Calculated properties

## CaCu5-type Ni5La [#191]
r2SCAN+rVV10 results
shear modulus of elasticity: 66 GPa
E-modulus: 172 GPa
observed: shear modulus 55.5 GPa (single crystal), Young's modulus 162.8 GPa (0 K, resonant ultrasound)